Calculated properties

PBEsol run on HfIn₃N₄ in Pm-3m finished: volume = 12.7 Å³/atom
AM05 run on CdAsS₂Br in C2/m finished: volume = 23.5 Å³/atom
r²SCAN+SOC run on InAl₅Sb₆ in P3m1 finished: volume = 30.4 Å³/atom
LDA run on AgHg₂GaSe₄ in I-42m finished: volume = 25.9 Å³/atom
SCAN+rVV10 run on Y3InS6 in R3 finished: volume = 24.3 Å³/atom
PET-MAD-S 1.6 (machine-learned potential) run on SrB₂PtO₆ in R-3 finished: volume = 11.6 Å³/atom
PBEsol run on TiCoNi in Imma finished: volume = 11.9 Å³/atom
HSE06 run on Cs₂BaSrBi₂ in P-4m2 finished: volume = 53.3 Å³/atom
PET-OMAD-S (machine-learned potential) run on Pb₂Ge₃ in Imma finished: volume = 29.8 Å³/atom
PBEsol run on BaBiO₂I in Cmcm finished: volume = 24.5 Å³/atom; vs observed: volume = 24.69 Å³/atom (diffraction)
OFR2 run on Ta₂WIr in Fm-3m finished: volume = 16.2 Å³/atom
HSE06 run on SrLaAg₂Ga₂ in P-3m1, -1.2% strain applied along the [11-20] axis (remark: doubtful: it relaxed to a cell whose proportions differ from the given one's by over 8%) finished: volume = 25.4 Å³/atom
HSE06 run on VCr₃B₂ in Fmm2 finished: volume = 9.3 Å³/atom
non-SCC DFTB (tight binding) run on BN in F-43m, +2.4% uniaxial strain along [001] finished: volume = 6.5 Å³/atom; vs observed: unstrained BN (F-43m): volume = 5.91 Å³/atom (diffraction)
HSE06 run on ZrTa₂W₃ in P2/m finished: volume = 17.3 Å³/atom
LDA run on ScCu₂GaO₄ in P-3m1 finished: volume = 11.5 Å³/atom
PBEsol run on V₇Cr in I4/mmm finished: volume = 12.7 Å³/atom
SCAN+rVV10 run on Cs₂AuI in R3m finished: volume = 51.0 Å³/atom
r2SCAN run on MoTa₃Nb₂C₃ in P3m1 finished: volume = 13.7 Å³/atom
r2SCAN run on Nb₄Ni₄SiGe₃ in I4mm finished: volume = 14.1 Å³/atom
LDA run on zirconium tetrachloride in I-42m, under 2 GPa finished: volume = 24.7 Å³/atom; vs observed: ZrCl4 (P2/c) at ambient pressure: volume = 27.82 Å³/atom (diffraction)
AM05 run on diamond (carbon) finished: volume = 5.6 Å³/atom; vs observed: volume = 5.67 Å³/atom (293 K, diffraction)
HSE03 run on MgNiCuSn in F-43m finished: volume = 15.1 Å³/atom
MACE-MPA-0+D3(BJ) (machine-learned potential) run on AlHfTaO₆ in P4₂nm finished: volume = 11.1 Å³/atom